DFT results

Mg2Zn2S3Te (space group R3m) was studied in PBEsol, where its average volume per atom equals 23.1 Å³/atom.

Within r2SCAN, BaCaNH (space group P63mc) (uniaxial strain ∥ [0001]: +2.4%) is found to have an average volume per atom of 19.6 Å³/atom.

Within PET-OMat-S (machine-learned potential), Zr2IrGa3 (space group R-3m) is found to have an average volume per atom of 17.1 Å³/atom.

Within PBEsol, GdRuGe2 (space group P21/m) is found to have an average volume per atom of 19.1 Å³/atom.

PbTa7O9 (space group P4/mmm) was studied in HSEsol, where its average volume per atom equals 12.4 Å³/atom.

HfNbMoS6 (space group R3) was studied in r²SCAN+rVV10 (remark: not the ground state), where its average volume per atom equals 20.5 Å³/atom.

Co6NiTa2V2 (space group P3m1) (-1.5% biaxial strain in the (0001) plane) was studied in PBEsol, where its average volume per atom equals 11.9 Å³/atom.

Within PBEsol, Cs2RbNbOF5 (space group I4mm) ((100) biaxial strain, ε = -1%) is found to have an average volume per atom of 20.3 Å³/atom.

Within HSE06, Ba2SrCdTe4 (space group P2/m) is found to have an average volume per atom of 38.1 Å³/atom.

In the lab, SiC (P3m1) shows a volume of 10.35 Å³/atom (diffraction). Within GFN1-xTB (tight binding), 14H-SiC (space group P3m1) is found to have an average volume per atom of 11.3 Å³/atom.

As measured, PbO (P4/nmm) has a volume of 19.65 Å³/atom (30 K, diffraction). PbO (space group Amm2) was studied in PBEsol, where its average volume per atom equals 23.6 Å³/atom.

Within MACE-MPA-0 (machine-learned potential), Sn3Si3C4Ge2 (space group Cm) (-0.8% biaxial strain in the (001) plane) is found to have an average volume per atom of 16.6 Å³/atom.

Au2NiSn (space group R3m) was studied in HSE12+SOC, where its average volume per atom equals 18.0 Å³/atom.

Within PBEsol, Ni2AuCuSn4 (space group P-3m1) is found to have an average volume per atom of 18.3 Å³/atom.

PbHg3STe3 (space group Pmm2) was studied in PET-OMAD-S (machine-learned potential), where its average volume per atom equals 34.5 Å³/atom.

When CuS (P63/mmc) is measured, the volume is 16.97 Å³/atom (diffraction). Within r²SCAN+SOC, CuS (space group P3m1) is found to have an average volume per atom of 17.3 Å³/atom.

When C4Cl6Ge2O4Ru (P21/c) is measured, the volume is 22.58 Å³/atom (diffraction). C4Cl6Ge2O4Ru (space group P21/c) was studied in r²SCAN+D3(BJ), where its average volume per atom equals 21.7 Å³/atom.

When unstrained C4H5IN2O (P-1) is measured, the volume is 12.42 Å³/atom (296 K, diffraction). C4H5IN2O (space group P-1) ((010) biaxial strain, ε = -4.5%) was studied in r²SCAN+D3(BJ)-ATM, where its average volume per atom equals 11.3 Å³/atom.

Within HSE06+D3, SeS (space group P1) (pressure: 6 GPa) is found to have an average volume per atom of 20.8 Å³/atom.

Hg3PbTe4 (space group P-43m) was studied in PBEsol, where its average volume per atom equals 37.6 Å³/atom.

Within GFN1-xTB (tight binding), Sn8Si7C (space group R3m) (pressure: 4 GPa) is found to have an average volume per atom of 23.9 Å³/atom.

In experiments on unstrained MnB (Pnma), the volume is 8.58 Å³/atom (diffraction). FeB-type MnB ((010) biaxial strain, ε = +0.75%) was studied in SevenNet-0 (machine-learned potential), where its average volume per atom equals 8.4 Å³/atom.

Within PBEsol, Au2CdSiSe4 (space group I-42m) is found to have an average volume per atom of 24.8 Å³/atom.

chalcopyrite CuGaTe2 was studied in HSE06, where its average volume per atom equals 27.6 Å³/atom.